1T-VTe2 [P-3m1, No. 164] by HSEsol → theoretical band gap 0.00 eV
CoAl, (001) film, about 12 Å thick (on the ordered crystal's own axes), with Si for the outermost Al by r²SCAN → theoretical band gap 0.00 eV
alpha-GeSe, 2D form, 2-layer stack by HSE06 → theoretical band gap 1.54 eV; vs experiment: GeSe (Pnma): band gap 1.26 eV (nanostructure, 4 layers, diffuse reflectance)
Al4As3Sb [Cm, No. 8], (010) slab, d_slab = 6.2 Å by PBE → theoretical band gap 0.22 eV
ferroelectric LiTaO3 [R3c], (11-20) surface, 10.3 Å film by HSE06@PBE → theoretical band gap 5.31 eV; vs experiment: bulk LiTaO3 (R3c): band gap 4.6 eV
AlGaIn2N4 [P3m1, No. 156], (11-20) slab, d_slab = 5.1 Å by PBE → theoretical band gap 0.59 eV
matlockite-type YOCl, (100) slab, d_slab = 9.8 Å by PBEsol → theoretical band gap 4.49 eV
BiSbSTe2 [R3m, No. 160], 2D form, 3-layer stack by PBEsol+D3(BJ) → theoretical band gap 0.32 eV
AlGaScN3 [P3m1, No. 156], (11-20) slab, d_slab = 4.8 Å by HSE03 → theoretical band gap 2.23 eV
BAl3N4 [Cm, No. 8] by r²SCAN → theoretical band gap 4.91 eV
rock-salt TiC [Fm-3m, No. 225], (001) slab, d_slab = 8.6 Å by BLYP → theoretical band gap 0.00 eV
B1 LuS, (110) slab, d_slab = 11.3 Å by PBE+D3(BJ) → theoretical band gap 0.00 eV
AlAgS2 [P3m1, No. 156], (11-20) slab, d_slab = 12.2 Å by PBE → theoretical band gap 1.53 eV; vs experiment: bulk AlAgS2 (chalcopyrite, I-42d): band gap 3.13 eV
α-cristobalite-like CO2, (100) slab, d_slab = 8.2 Å by LAK → theoretical band gap 5.76 eV
SnGe [Pmm2, No. 25], (100) slab, H-terminated 15.3 Å slab by LDA → theoretical band gap 0.00 eV
WMoO6 [Amm2] by PBE (remark: doubtful: the gap is so narrow that the bands may be crossed or inverted) → theoretical band gap 0.06 eV
GaLiTe2 [R3m, No. 160], (11-20) slab, d_slab = 19.8 Å by LDA (remark: doubtful: the gap is so narrow that the bands may be crossed or inverted) → theoretical band gap 0.14 eV; vs experiment: bulk GaLiTe2 (chalcopyrite, I-42d): band gap 2.31 eV
NbTiB2 [Amm2, No. 38] by r2SCAN+rVV10+SOC → theoretical band gap 0.00 eV
SiGeO4 [F-43m, No. 216] by r2SCAN+rVV10 → theoretical band gap 4.97 eV
SnSiO4 [Pmn21], (100) surface, 8.9 Å film by HSE06@PBE → theoretical band gap 2.23 eV
2H-InAs, (10-10) slab, d_slab = 3.7 Å by PBEsol+D3 → theoretical band gap 1.51 eV; vs experiment: InAs (wurtzite, P63mc): band gap 0.48 eV (nanostructure, 10 K, polarized photocurrent spectroscopy)
zinc-blende CdS, (110) slab, d_slab = 16.5 Å by HSEsol → theoretical band gap 2.24 eV; vs experiment: bulk CdS (cubic, F-43m): band gap 2.41 eV
ZnBaOS [Cmcm, No. 63], (100) slab, d_slab = 3.9 Å by HSEsol → theoretical band gap 3.78 eV; vs experiment: bulk ZnBaOS (Cmcm): band gap 3.9 eV (powder, diffuse reflectance)
HfNCl [R-3m], sheet, 2 layers by PBE+D3(BJ) → theoretical band gap 2.28 eV; vs experiment: bulk HfNCl (β, R-3m): band gap 3.5 eV (indirect, approximate)